Compound; Symmetry; lab value; Theory; Result
CuRh2O4; I41/amd; -; r2SCAN; net magnetic moment μ 0.1 μ_B/atom
La2MgMnO6; No. 87; -; PBE; V/N 12 A^3/atom
Y(CN2)I; Pmmn; -; r²SCAN+rVV10; net magnetic moment μ 0.0 μ_B/atom
FeF2; P-3m1; "FeF2 (amorphous): saturation moment per atom = 1.3 μB (film, approximate; saturated at high field, below 21 K, magnetization); FeF2 (rutile, P42/mnm): ordered moment = 3.93 μB (single crystal, for Fe, high-energy nonresonant magnetic x-ray diffraction)"; r²SCAN+rVV10; "maximum atomic magnetic moment μ_max 3.45 μB; volume magnetization μ_0M 0.00 T"